Calculated properties

r2SCAN+rVV10 run on orthorhombic Y2PtSe4 [P212121, #19] finished: magnetic moment = 0.00 μB/atom
r2SCAN meta-GGA run on triclinic Cu12Fe17RuO40 [P-1, #2] finished: bulk modulus = 170 GPa
r2SCAN+rVV10 run on PtTe [P63/mmc] finished: density = 12.39 g/cm³, cohesive energy = 4.50 eV/atom, states at Fermi level = 0.559 per eV per atom
r2SCAN+U run on rhombohedral Fe2O3 [R-3, #148] finished: volume = 10.7 Å³/atom [experiment: Fe2O3 (R-3c): volume = 10.06 Å³/atom (diffraction)]
r2SCAN+D4 run on trigonal GeAsSe [P-3m1, #164] finished: density = 5.13 g/cm³, energy above competing phases = 63 meV/atom, states at Fermi level = 0.05 per eV per atom [experiment: GeAsSe (Pnna): density = 5.03 g/cm³ (X-ray density, X-ray diffraction)]
the relaxation of a second structure type (r2SCAN) run on MnTe [F-43m] finished: calculated change of the functional's gap to the rock-salt form = -1.42 eV, change of volume to the rock-salt form = -21.2 %
r2SCAN meta-GGA run on tetragonal Co2Be9Si [P-4m2, #115] finished: formation energy = -0.22 eV/atom
r2SCAN meta-GGA run on tetragonal Li2Se [I41md, #109] finished: density = 2.77 g/cm³, energy above competing phases = 183 meV/atom, cohesive energy = 3.14 eV/atom [experiment: Li2Se (Fm-3m): density = 2.91 g/cm³, cohesive energy = 224 kcal/mol (298 K)]
HSE06 hybrid DFT run on Mo2Be6C5 [R-3m] finished: calculated least direct gap = 0.42 eV
r2SCAN+U run on trigonal Bi2FeO6 [P-3, #147] finished: calculated least direct gap = 0.67 eV
r2SCAN meta-GGA run on orthorhombic Zr3O(121) [Imma, #74] finished: work function = 3.23 eV
diffusion Monte Carlo on cohesion (with LDA's fixed nodes) run on rhombohedral Sc2(CN2)3 [R-3c, #167] finished: cohesive energy by diffusion Monte Carlo = 6.27 eV per atom